Calculated properties

Task: estimate the HISS+SOC result for Al6GaP3As4 in R3m.
Answer: theoretical energy band gap 2.01 eV

Q: What does HSE06+D3(BJ) give for AgSb2F12 in P-1?
A: The volume per atom is 14.7 Å³/atom.
Measurements on it find a volume of 14.65 Å³/atom (diffraction).

Task: estimate the WC result for YAg2In4 in P4/mmm.
Answer: theoretical energy band gap 0.00 eV

Task: estimate the vdW-DF3-opt1 result for Au2LaB2C in I4/mmm.
Answer: minimum optical phonon frequency ω_min at the Γ point (imaginary modes negative) 47.93 cm⁻¹

Task: estimate the PET-MAD-S 1.6 (machine-learned potential) result for RhScLiSb in F-43m.
Answer: incompressibility 104 GPa

Q: What does GFN1-xTB (tight binding) give for Al2Ga2P3Sb in R3m (shear strain of +6.75% between the [0001] and [1-100] directions) (remark: without LO-TO splitting)?
A: The highest optical phonon frequency at Γ is 450 cm⁻¹.

Q: What does r²SCAN give for B20 NiSi?
A: The volume per atom is 11.1 Å³/atom.
In the lab, NiSi (Pnma) shows a volume of 12.15 Å³/atom (diffraction).

Task: estimate the r²SCAN result for Al2GaP3 in C222_1.
Answer: VRH shear modulus G 53.93 GPa, isotropic Young's modulus in the Voigt–Reuss–Hill (VRH) scheme 134.9 GPa, Poisson's ratio from the Hill-averaged bulk and shear moduli 0.251, HV (empirical estimate) 8.143 GPa and polycrystalline P-wave velocity 7.430 km s⁻¹

Task: estimate the GGA-PBEsol result for Hf4GeSn3 in P-43m (keeping the Pb4GeSn3 lattice).
Answer: minimum optical phonon frequency ω_min at the Γ point (imaginary modes negative) 31.03 cm⁻¹

Task: estimate the r²SCAN result for TlZnAs3O6 in R3.
Answer: volume per atom 17.6 Å³/atom

Q: What does evGW0@r²SCAN give for HgNaSbS4 in I-4?
A: The theoretical energy band gap is 3.32 eV.

Q: What does PET-OMat-S (machine-learned potential) give for defect chalcopyrite In2CdTe4?
A: The ΔEf is -0.39 eV per atom.

Task: estimate the r²SCAN result for NiPtSi in P3m1 (ε_[1-100] = +1.2%, uniaxial).
Answer: cell length a 3.886 angstrom, lattice parameter c 6.237 angstrom, density ρ 11.57 g/cm^3, average nearest-neighbor distance 2.318 angstrom, shortest Pt–neighbor distance in the first coordination shell 2.382 angstrom and distance from Pt to its farthest first-shell neighbor 2.842 angstrom

Q: What does HSE give for Sr2GeSe3 in P-3m1?
A: The theoretical energy band gap is 2.15 eV.

Task: estimate the optB88-vdW result for PbMg3K2P4 in C222 (remark: doubtful: it includes the strain energy of another functional's geometry).
Answer: ΔEf -0.50 eV per atom

Q: What does GGA-PBEsol give for InAuAg2 in F-43m?
A: The ΔEf is -0.11 eV per atom.